crystal  space group  system  method  remark  result  lab value
BeGeCTe  No. 24  -0.8% uniaxial strain along [100]  PET-OMAD-S (machine-learned potential)  -  volume 16.6 Å³ per atom  -
ordered Sn0.1Ge0.7Si0.2  No. 160  -1% biaxial strain in the (0001) plane  optB88-vdW  -  near-Fermi-level density of states (DOS, window half-width ≈ 0.2 eV) 0.054 states/eV per atom  -
ZrZnP  No. 189  +1.2% uniaxial strain along [0001]  GGA-PBEsol  -  volume 15.6 Å³ per atom  -
Al5P3As2  I-4m2  -  GFN1-xTB (tight binding)  -  VRH shear modulus G 33.70 GPa; aggregate Young's modulus Y (VRH) 86.92 GPa; elastic stiffness c11 121.8 GPa; elastic stiffness c12 30.02 GPa; elastic stiffness c13 54.34 GPa; elastic stiffness c33 98.42 GPa  -
Mn2FeCo  No. 47  -  MEAM (force field)  doubtful: it relaxed to a cell whose proportions differ from the given one's by over 8%  B0 172 GPa  -
FeO4  No. 15  on the lattice of RuO4  r²SCAN+rVV10  doubtful  hole effective mass mh* harmonically averaged over directions 3.163 m_e  -
RbH2PO4  No. 11  -  r²SCAN  -  ΔE relative to P21/c 3.12 meV/atom  -
A15 Nb3Pt  -  +2% uniaxial strain along [110], other dimensions held  GGA-PBEsol  -  average nearest-neighbor distance 2.652 angstrom; minimum first-shell coordination distance d_min of Nb 2.563 angstrom; longest Nb bond length in the first coordination shell 3.193 angstrom  -
NbCu  No. 166  -  GGA-PBEsol  -  near-Fermi-level density of states (DOS, window half-width ≈ 0.2 eV) 0.897 states/eV per atom; average Fermi velocity 5.194 10⁵ m/s  -
GeSe  -  nanosheet, +2.25% biaxial strain in its plane  GGA-PBE  -  theoretical energy gap 0.52 eV  -
klockmannite CuSe  No. 194  +1.2% biaxial strain in the (0001) plane  LDA  -  volume 19.2 Å³ per atom  unstrained CuSe (P63/mmc): volume = 19.31 Å³/atom (diffraction)
NaAlH4  No. 137  -  MACE-MPA-0 (machine-learned potential)  -  volume 13.0 Å³ per atom  NaAlH4 (I41/a): volume = 11.92 Å³/atom (diffraction)
ordered Sn0.5Ge0.5O2  No. 65  +1.5% biaxial strain in the (001) plane, other dimensions held  GGA-PBEsol  -  theoretical direct band gap 0.645 eV  -
AgTlSe  Pnma  -  GGA-PBE  -  hole effective mass mh* harmonically averaged over directions 0.520 m_e  -
InAl2P2As  No. 156  -  GGA-PBEsol  -  electron effective mass m* 0.34 m_e  -
TaNi3GeSi3  No. 6  +0.75% biaxial strain in the (001) plane  GGA-PBEsol  -  longest Ge bond length in the first coordination shell 2.923 angstrom; strain perpendicular to the (001) plane -0.783 %  -
Mg2Zn2S3Se  No. 156  +1.6% biaxial strain in the (10-10) plane  r²SCAN  -  electron effective mass m* 0.22 m_e  -
Ag2CuSn  No. 31  -  GGA-PBEsol  -  near-Fermi-level density of states (DOS, window half-width ≈ 0.2 eV) 0.269 states/eV per atom  -
HfVTiN3  P3m1  -  GGA-PBEsol  -  near-Fermi-level density of states (DOS, window half-width ≈ 0.4 eV) 0.508 states/eV per atom  -
SrCeO3  No. 156  -4.5% biaxial strain in the (0001) plane, other dimensions held  HSE  -  theoretical direct band gap 3.822 eV  -
InGaAsSb  No. 25  -  GGA-PBEsol  -  VRH shear modulus G 27.62 GPa; aggregate Young's modulus Y (VRH) 70.58 GPa; ν_VRH 0.278; Vickers hardness HV from an empirical formula 4.170 GPa; longitudinal acoustic velocity (polycrystalline average) 4.013 km s⁻¹; S-wave velocity of the polycrystalline material 2.226 km s⁻¹  -
CoNiCu  No. 8  -2% uniaxial strain along [010]  MACE-MPA-0 (machine-learned potential)  -  E(ε) − E(0) 3.044 meV/atom; uniaxial stress (+ tensile, − compressive) -4.548 GPa  -
Ge2SbScTe5  No. 156  -  rev-vdW-DF2  -  volume 29.1 Å³ per atom  -
Mg3ScAg4  No. 123  P4/mmm order with 50% unlike pairs  LDA  -  volume 17.4 Å³ per atom  -
Dy11Co4SnGe5  No. 8  -  GGA-PBE  -  lattice constant a 17.84 angstrom; lattice constant b 4.138 angstrom; c 13.57 angstrom; conventional unit-cell parameter β 106.1 deg  -
delta-WN  -  -  GGA-PBEsol  -  volume 10.0 Å³ per atom  volume = 10.23 Å³/atom (diffraction)
ordered Zr0.5Ti0.5O2  No. 119  -1% biaxial strain in the (001) plane  rigid-ion Morse (force field)  -  E(ε) − E(0) 3.320 meV/atom; mean biaxial stress (tension positive) -4.149 GPa  -
RuNbO4  No. 65  -  LDA  -  near-Fermi-level density of states (DOS, window half-width ≈ 0.2 eV) 0.672 states/eV per atom; spin polarisation of the electronic states near the Fermi level -35.28 %; highest spin moment of any atom 0.515 Bohr magnetons  -
2H-CuGaO2  P63/mmc  -  GGA-PBE  -  theoretical energy gap 0.76 eV  CuGaO2 (phase not stated): optical gap = 3.6 eV (direct absorption edge, at F and L points)
3C-SiC  F-43m  +1.5% uniaxial strain along [110]  r²SCAN  -  volume 10.5 Å³ per atom  unstrained SiC (F-43m): volume = 10.35 Å³/atom (diffraction)
WMoS2Se2  P3m1  +1% uniaxial strain along [11-20]  PBE+D3(BJ)  -  average Poisson strain -0.175 %  -
Ca4CI4  I4/mmm  -  r²SCAN  -  E_f -1.19 eV/atom  -